{"formula": "Mn2Pt10AsP", "sg": "I4/mmm", "case": "no spin", "xc": "HSE06", "volume [Å³/atom]": 15}
{"formula": "AlRu₇", "sg": "No. 10", "xc": "PBEsol", "volume [Å³/atom]": 13}
{"formula": "Ge₃SiC₂", "sg": "No. 8", "case": "under an applied pressure of 7.5 GPa", "xc": "PET-OMat-S (machine-learned potential)", "volume [Å³/atom]": 14}
{"formula": "Sc₂MnNi₃", "sg": "No. 65", "xc": "PBEsol", "volume [Å³/atom]": 14}
{"formula": "BiTe", "sg": "No. 216", "experiment": "BiTe (P-3m1): volume 33.89 Å³/atom (diffraction)", "xc": "LDA", "volume [Å³/atom]": 44}
{"formula": "CsBe4As2P", "sg": "C2/m", "xc": "HSE06", "volume [Å³/atom]": 18}
{"formula": "NiAs-type VS", "sg": "No. 194", "case": "under an applied pressure of 2.5 GPa", "experiment": "VS (P63/mmc) at ambient pressure: volume 14.21 Å³/atom (diffraction)", "xc": "r2SCAN", "volume [Å³/atom]": 13}
{"formula": "γ-MgH₂", "case": "+0.8% strain applied along the [010] axis", "experiment": "unstrained MgH2 (P42/mnm): volume 10.27 Å³/atom (diffraction)", "xc": "PBEsol", "volume [Å³/atom]": 10}
{"formula": "TaMoCo₃Cu", "sg": "No. 160", "xc": "EAM (force field)", "volume [Å³/atom]": 13}
{"formula": "Bi₂SbTe₃", "sg": "No. 164", "xc": "r2SCAN+rVV10", "volume [Å³/atom]": 34}
{"formula": "Hf₃TiCr₂Si₄", "sg": "No. 38", "case": "+2% strain applied along the [100] axis", "xc": "PBEsol", "volume [Å³/atom]": 15}
{"formula": "C₂₀H₂₄N₄O₁₀", "sg": "No. 2", "experiment": "volume 9.40 Å³/atom (90 K, diffraction)", "xc": "HSE06+D3", "volume [Å³/atom]": 9}
{"formula": "LaPdAl", "sg": "No. 187", "xc": "r2SCAN", "volume [Å³/atom]": 24}
{"formula": "beta-HgS", "experiment": "volume 25.05 Å³/atom (diffraction)", "xc": "r2SCAN-L", "volume [Å³/atom]": 27}
{"formula": "AgPbSeF", "sg": "P4/nmm", "xc": "PET-MAD-S 1.6 (machine-learned potential)", "volume [Å³/atom]": 20}
{"formula": "Y₂GaAl₄Si", "sg": "No. 38", "case": "(001) plane strained biaxially by -0.75%", "xc": "PBEsol", "volume [Å³/atom]": 18}
{"formula": "CoCu₂Al₄", "sg": "No. 12", "xc": "HSE06", "volume [Å³/atom]": 13}
{"formula": "NbAuGa", "sg": "No. 187", "xc": "r2SCAN", "volume [Å³/atom]": 17}
{"formula": "L12 TiPd₃", "sg": "No. 221", "experiment": "volume 13.94 Å³/atom (diffraction)", "xc": "MEAM (force field)", "volume [Å³/atom]": 15}
{"formula": "TiRu₃Al₅", "sg": "No. 44", "case": "under an applied pressure of 7.5 GPa", "xc": "r2SCAN", "volume [Å³/atom]": 16}
{"formula": "Zr₄AlN₅", "sg": "No. 166", "xc": "r2SCAN", "volume [Å³/atom]": 11}
{"formula": "HgBe3S3Te", "sg": "R3m", "xc": "PET-OMat-S (machine-learned potential)", "volume [Å³/atom]": 19}
{"formula": "MgZrO₃", "sg": "No. 148", "xc": "r2SCAN", "volume [Å³/atom]": 12}
{"formula": "Ta2As2P", "sg": "Cm", "xc": "PET-OMat-S (machine-learned potential)", "volume [Å³/atom]": 18}
{"formula": "LiAlSe₂", "sg": "No. 8", "xc": "HSE06", "volume [Å³/atom]": 23}
{"formula": "A-type Y₂O₃", "case": "-3% strain applied along the [112̄0] axis", "experiment": "unstrained Y2O3 (Ia-3): volume 14.90 Å³/atom (295 K, diffraction)", "xc": "HSE06", "volume [Å³/atom]": 13}
{"formula": "1T-NbS2", "sg": "P-3m1", "case": "at 2 GPa", "xc": "r2SCAN+D3(BJ)", "volume [Å³/atom]": 18}
{"formula": "C10HgMn2O10", "sg": "P-1", "experiment": "volume 16.19 Å³/atom (diffraction)", "xc": "r2SCAN+rVV10", "volume [Å³/atom]": 15}
{"formula": "reidite (ZrSiO₄)", "sg": "No. 88", "case": "(110) plane strained biaxially by +1.5%", "experiment": "unstrained ZrSiO4 (I41/a): volume 10.09 Å³/atom (diffraction)", "xc": "rigid-ion Morse (force field)", "volume [Å³/atom]": 10}
{"formula": "Ga₅N₂PAs₂", "sg": "No. 160", "case": "(0001) plane strained biaxially by -0.8%", "xc": "PBEsol", "volume [Å³/atom]": 17}
{"formula": "Hf₂GeSiO₈", "sg": "No. 82", "case": "(001) plane strained biaxially by +1%", "xc": "SevenNet-0 (machine-learned potential)", "volume [Å³/atom]": 10}
{"formula": "Mn2Ge", "sg": "P63/mmc", "case": "-1% uniaxial strain along [0001]", "xc": "PET-OMat-S (machine-learned potential)", "volume [Å³/atom]": 13}